Computed values

At the DFT-HSE06 level, Ga4Al3Sb4As3 (Imm2) shows a mean atomic volume of 26 Å3/atom. At the MACE-MPA-0 (machine-learned potential) level, the Co-Pd-Pt compound CoPd2Pt4 (R3m) shows a shear modulus (VRH average) of 64.81 GPa, a modulus of elasticity (Hill average) of 177.0 GPa, an elastic stiffness constant C11 of 342.8 GPa, an elastic stiffness constant C12 of 177.7 GPa, an elastic stiffness constant C13 of 153.1 GPa and an elastic stiffness constant C33 of 323.3 GPa. According to DFT-PBEsol, the indium gallium aluminum nitride In3GaAl3N7 (R3m) has an electron band mass of 0.12 mₑ. According to DFT-PBEsol, MnFeZrGe2 (I-4m2) (at 6 GPa) has a volumetric change of -3.322 %. According to DFT-r2SCAN, BaCaGeS4 (P2_1/m) (-3% uniaxial strain along [100], other dimensions held) has a hole effective mass (harmonic mean over directions) of 0.765 mₑ, a strain energy of 5.822 meV atom⁻¹ and an axial stress under uniaxial loading (tensile positive) of -2.351 GPa. Experimentally, MgS (Fm-3m) has a formation enthalpy of -345 kJ/mol (298 K, thermochemical tables). According to vdW-DF3-opt2, the magnesium sulfide MgS (P6_3mc) (started as P63mc) has a formation energy per atom of -1.6 eV/atom. At the SevenNet-l3i5 (machine-learned potential) level, Ba3SrMg4 (P4/mmm) (+1.5% uniaxial strain along [001]) shows a mean atomic volume of 41 Å3/atom. According to N12-SX, Ga4Al2As3Sb3 (P3m1) (+3% biaxial strain in the (0001) plane) has a computed bandgap energy of 0.3 eV.